According to DFT (r2SCAN), cristobalite-type BPO4 [I-4] (+1.5% biaxial strain in the (001) plane) (remark: without LO-TO splitting) has a highest zone-center phonon of 1134 cm⁻¹.

According to DFT (PBEsol), cubic boron nitride (at 3 GPa) (remark: without LO-TO splitting) has a highest zone-center phonon of 1057 cm⁻¹. In experiments on BN (zinc blende (cubic), F-43m) at ambient pressure, the highest zone-centre phonon is 1056 cm⁻¹ (Raman scattering).

According to MACE-MPA-0+D3(BJ) (machine-learned potential), La₄N₂Se₃ [Pnnm, orthorhombic] (remark: doubtful: it relaxed to a cell whose proportions differ from the given one's by over 8%; without LO-TO splitting) has a highest zone-center phonon of 444 cm⁻¹.

At the DFT (PBEsol) level, AgCo [P-6m2] (remark: without LO-TO splitting) shows a highest zone-center phonon of 229 cm⁻¹.

At the PET-OMat-S (machine-learned potential) level, the Mn-Fe-Pd-Ni compound MnFePd₃Ni₃ [Amm2, orthorhombic] (remark: without LO-TO splitting) shows a highest zone-center phonon of 249 cm⁻¹.

According to DFT (PBE), CaCdZnS3 [P3m1] (-2% biaxial strain in the (0001) plane) (remark: without LO-TO splitting) has a highest zone-center phonon of 337 cm⁻¹.

At the DFT (r2SCAN) level, ThRu2 [Fd-3m] (+2% biaxial strain in the (001) plane) (remark: without LO-TO splitting) shows a highest zone-center phonon of 237 cm⁻¹.

At the DFT (PBE) level, LaYO3 [P3m1] (+2.4% biaxial strain in the (0001) plane) (remark: without LO-TO splitting) shows a highest zone-center phonon of 481 cm⁻¹.

According to PBEsol+D3, 2H-gallium(III) arsenide (remark: without LO-TO splitting) has a highest zone-center phonon of 271 cm⁻¹. As measured, GaAs (P63mc) has a highest zone-centre phonon of 267 cm⁻¹ (nanostructure, Raman scattering at room temperature).

At the DFT (r2SCAN) level, vanadium monocarbide [P-6m2, hexagonal] (remark: without LO-TO splitting) shows a highest zone-center phonon of 512 cm⁻¹.

At the PBE+D3(BJ) level, selenium [P3₁21, trigonal] (+1.5% biaxial strain in the (0001) plane) (remark: without LO-TO splitting) shows a highest zone-center phonon of 206 cm⁻¹. As measured, unstrained Se (trigonal, P3121) has a highest zone-centre phonon of 237 cm⁻¹ (A1 Raman).

According to vdW-DF2, SnPI [P3m1, trigonal] (remark: without LO-TO splitting) has a highest zone-center phonon of 246 cm⁻¹.